Calculated properties

Within MACE-MPA-0 (machine-learned potential), CuKCsBrCl₆ [P4₂/mmc] is found to have a volume of 32.0 Å³ per atom.

CuIr₂Hf [P4/mmm] was studied in r2SCAN, where its volume equals 14.8 Å³ per atom.

Sc4NbP5 [Immm] was studied in SevenNet-l3i5 (machine-learned potential), where its volume equals 18.1 Å³ per atom.

Within HSE06, Ba2CoPtN [P4/mmm] (at 6 GPa) is found to have a volume of 21.5 Å³ per atom.

Mg2LuSbO6 [R3] was studied in BEEF-vdW, where its volume equals 11.9 Å³ per atom.

Within PBEsol, Mo₅W₄Nb [P4/mmm] is found to have a volume of 15.6 Å³ per atom.

Cu₄CdSrO₆ [Pmm2] was studied in PBEsol, where its volume equals 12.4 Å³ per atom.

Within PET-MAD-S 1.6 (machine-learned potential), ZnAu₂SiS₄ [Pc] is found to have a volume of 22.3 Å³ per atom.

Within r2SCAN, Ge₇C₃ [Cm] is found to have a volume of 16.0 Å³ per atom.

FeN₃O₃Br [P6₃mc] (at 1 GPa) was studied in rVV10, where its volume equals 16.3 Å³ per atom.

Within MACE-MPA-0 (machine-learned potential), TiF₃ [Pm3̄m] is found to have a volume of 15.5 Å³ per atom. As measured, TiF3 (R-3c) has a volume of 14.53 Å³/atom (diffraction).

Within rev-vdW-DF2, CN₂OSe₂ [P2₁2₁2₁] is found to have a volume of 18.2 Å³ per atom.

Ag₇Cu [Fm3̄m] (+2% biaxial strain in the (100) plane) was studied in EAM (force field), where its volume equals 16.8 Å³ per atom.

Within MACE-MPA-0 (machine-learned potential), Zn₂Pu [Fd3̄m] is found to have a volume of 19.1 Å³ per atom. In experiments on it, the volume is 19.47 Å³/atom (diffraction).

Z phase (CrNbN) (-0.8% biaxial strain in the (100) plane) was studied in PBEsol, where its volume equals 10.8 Å³ per atom. Measurements on unstrained CrNbN (P4/nmm) find a volume of 11.36 Å³/atom (diffraction).

Within rev-vdW-DF2, Sn2WSe4Te2 [P3m1] is found to have a volume of 26.1 Å³ per atom.

NbAuIn [P63/mmc] was studied in HSE06, where its volume equals 18.7 Å³ per atom.

ZnRu₅Hf₄ [P4/mmm] (at 10 GPa) was studied in HSE06, where its volume equals 15.5 Å³ per atom.

Within CHGNet 0.3.0 (machine-learned potential), CuIr7 [Fm-3m] (-2% biaxial strain in the (001) plane) is found to have a volume of 14.1 Å³ per atom.

Within PET-OMat-S (machine-learned potential), Sc3SbTe2 [C2/m] (C2/m order) is found to have a volume of 25.7 Å³ per atom.

orthorhombic Ta₃N₅ was studied in PBEsol, where its volume equals 12.7 Å³ per atom. In the lab, Ta3N5 (Cmcm) shows a volume of 12.82 Å³/atom (diffraction).

Sc7Ni2Te2 [Imm2] (+1.5% uniaxial strain along [100]) was studied in PBEsol, where its volume equals 20.9 Å³ per atom.

Within r2SCAN+D3(BJ), XeC₂O₄F₂ [C2/m] (at 1 GPa) is found to have a volume of 15.8 Å³ per atom.

Within r2SCAN, Zn₂Ru₄VNb [P4/mmm] (-1% uniaxial strain along [110]) is found to have a volume of 13.9 Å³ per atom.

Y2CoPdC [P4/mmm] (+2% biaxial strain in the (001) plane) was studied in PBEsol, where its volume equals 17.8 Å³ per atom.

Within MACE-MPA-0 (machine-learned potential), Al₆WTa [C2/m] is found to have a volume of 14.8 Å³ per atom.

Within PBEsol, HgPb₄S₄Te [I4/m] is found to have a volume of 26.2 Å³ per atom.

Within PBEsol+D3(BJ), urea phase IV (CH₄N₂O) (at 1 GPa) is found to have a volume of 7.5 Å³ per atom.

Cu2C2N2SeS [P3m1] was studied in SevenNet-l3i5 (machine-learned potential), where its volume equals 18.8 Å³ per atom.

C3H12GaN [R3m] was studied in SevenNet-0+D3(BJ) (machine-learned potential), where its volume equals 9.2 Å³ per atom. In experiments on it, the volume is 9.78 Å³/atom (150 K, diffraction).

Within MACE-MPA-0 (machine-learned potential), Sn3Se4 [C2/m] (-3% biaxial strain in the (001) plane) is found to have a volume of 28.3 Å³ per atom.

Within r2SCAN+rVV10, GeSc₄Se₇ [P3̄m1] (+0.75% uniaxial strain along [11-20]) is found to have a volume of 24.1 Å³ per atom.